First-principles data

| compound | symmetry | system | theory | result | experiment |
|---|---|---|---|---|---|
| trigonal Sn$_{4}$SbSe$_{7}$ | P$\bar{3}$m1 | - | Meep, on r2SCAN+rVV10 | extinction ratio of the wire grid at 248 nm 23.6 dB; wire-grid polarizer transmittance at 248 nm 46 % | - |
| monoclinic Sr$_{2}$CaSn$_{2}$N$_{2}$ | P2$_{1}$/m | - | isotropic Eliashberg theory in PBEsol | isotropic Eliashberg T$_{c}$ 0.0 K | - |
| monoclinic YCu$_{2}$ScTe$_{4}$ | P2/m | - | r2SCAN+rVV10 | V/N 27 Å³/atom | - |
| orthorhombic MgZn$_{2}$Se$_{3}$ | Cmc2$_{1}$ | temperature: 600, bands: hse06, carriers: electrons, doping: 19 | strained cells' stresses (r2SCAN+rVV10) | longitudinal (P-wave) modulus fed into AMSET 93 GPa | - |
| monoclinic Sr$_{4}$V$_{4}$O$_{11}$ | C2/m | - | DFT-r2SCAN | minimum optical phonon frequency at q = 0 -115 cm-1 | - |
| orthorhombic CdTi$_{2}$O$_{5}$ | Cmcm | - | DFT-r2SCAN | G 52 GPa; Young's modulus 142 GPa | - |
| chalcopyrite CuBSe$_{2}$ | I$\bar{4}$2d | - | DFT-r2SCAN | κ$_{L}$ along a at 300 K (BTE, r2SCAN) 6.91 W/m-K; b-axis κ$_{l}$ at T = 300 K obtained by solving the BTE with the r²SCAN functional 6.91 W/m-K; lattice thermal conductivity along [001] at 300 K obtained by solving the BTE with r2SCAN force constants 7.91 W/m-K; Λ at κ$_{cum}$/κ$_{L}$ = 0.5 (r2SCAN phonon BTE, 300 K) 100.7 nm; average LTC at 300 K excluding isotope scattering, from r2SCAN Boltzmann transport calculations 7.50 W/m-K; relative weight of four-phonon processes in the scattering of heat-conducting phonons at 300 K (r2SCAN Boltzmann transport) 6.6 % | - |
| orthorhombic Mn$_{2}$V$_{3}$O$_{8}$ | Pca2$_{1}$ | - | r2SCAN+U+rVV10 | G 46 GPa; Young's modulus 126 GPa | - |
| cubic NbMnCo$_{4}$ | F$\bar{4}$3m | - | DFT-r2SCAN | bulk modulus 185 GPa | - |
| hexagonal PrNHCl | P6$_{3}$mc | - | BSE on r2SCAN | N K-edge linear dichroism 2.30 Mb; BSE core-exciton binding energy of the first N K-edge peak 1.2 eV | - |
| rhombohedral molybdenum ditelluride | R3m | - | HSE06+D3 | V/N 23 Å³/atom | MoTe2 (P63/mmc): volume 24.96 Å³/atom (diffraction) |
| WMo2 | Fmmm | (113) surface | DFT-r2SCAN | γ$_{surf}$ 3.2 J/m² | - |
| rhombohedral HfZrN$_{2}$ | R$\bar{3}$m | - | Eliashberg theory (on r2SCAN's linear response, with PBEsol's spin-orbit correction) | Sommerfeld coefficient γ (r2SCAN, SOC-corrected where applicable) 5.48 mJ/(mol K²); anisotropic Eliashberg T$_{c}$ (r2SCAN, with any spin-orbit correction) 13.5 K; EPC constant λ 0.87; isotropic Eliashberg T$_{c}$ 12.7 K; relative spread of the superconducting gap over the Fermi surface (r2SCAN, with any SOC correction) 47 %; clean-limit λ$_{L}$ (r2SCAN, SOC-corrected where applicable) 35 nm | - |
| triclinic CuPtF$_{6}$ | P$\bar{1}$ | - | DFT-r2SCAN | formation energy per atom -1.7 eV atom⁻¹ | - |
| tetragonal CuInSnSe$_{4}$ | I$\bar{4}$ | - | DFT-r2SCAN | volumetric mass density 5.37 g/cm^3; signed distance to the hull of all other phases (positive above) 6 meV per atom; cohesive energy per atom 3.31 eV atom⁻¹ | CuInSnSe4 (tetragonal): density 5.7 g/cm³ (experimental) |
| Mo2CoB2 | Immm | - | G0W0 from r2SCAN | τ$_{e}$ at 2 eV (G₀W₀) 6.9 fs; electron IMFP at 2 eV (G0W0) 2.4 nm; electron IMFP at 5 eV (G0W0) 0.8 nm; τ$_{h}$ at 2 eV (G₀W₀) 4.5 fs; inelastic scattering length of holes at 2 eV in the G0W0 approximation 1.4 nm | - |